DFT results

* ZnMg3Se4 in #123: r²SCAN formation energy -1.2 eV per atom
* CuPdLa2Ge2 in #187, +1.6% uniaxial strain along [1-100]: r²SCAN volume 23 Å³ per atom
* K2Ca2SbBi in P4mm: HISS+SOC bulk modulus 19 GPa
* rutile-type IrO2, +2% uniaxial strain along [100]: HISS+SOC lowest optical phonon at the zone centre (negative if imaginary) -152.9 cm⁻¹
* Pt2Ta in #139: r²SCAN formation energy -0.8 eV per atom
* AuZr in #129: r²SCAN resistivity times mean free path, ρλ (in the basal plane) 12.21 10⁻¹⁶ Ω m², resistivity times mean free path, ρλ (along c) 17.63 10⁻¹⁶ Ω m²
* WH in #194, -4.5% biaxial strain in the (0001) plane, other dimensions held: GGA-PBEsol lowest optical phonon at the zone centre (negative if imaginary) 161.3 cm⁻¹
* NiYSb in #216: LDA volume 20 Å³ per atom [observed: volume 20.96 Å³/atom (diffraction)]
* Sr3Ba3P3ICl2 in #8: HSE (remark: without LO-TO splitting) highest zone-center phonon frequency 248 cm⁻¹
* L21 InAg2Y: SevenNet-l3i5 (machine-learned potential) formation energy -0.4 eV per atom
* BaCaN4 in C2, -3% biaxial strain in the (001) plane: GGA-PBEsol density of states within about 0.2 eV of the Fermi level 0.449 states/eV per atom, energy relative to the unstrained cell 7.815 meV/atom, mean in-plane stress, positive in tension -2.800 GPa
* ScAt3 in Cmcm: HSE06+D3(BJ) lowest optical phonon at the zone centre (negative if imaginary) 25.46 cm⁻¹
* TiSi in #63: HSE calculated band gap 0.0 eV [observed: TiSi (Pnma): band gap 0 eV (metallic, no gap)]
* Zn4PdHf in #191: HSE (remark: doubtful: it includes the strain energy of another functional's geometry) formation energy -0.3 eV per atom
* AgGeNO in #59: HSE (remark: doubtful: it relaxed to a cell whose proportions differ from the given one's by over 8%) elastic Debye temperature 385.1 K
* GaMnGe in #129, -2.4% uniaxial strain along [100]: HSE (remark: doubtful) energy relative to the unstrained cell 3.425 meV/atom, uniaxial stress, positive in tension -2.616 GPa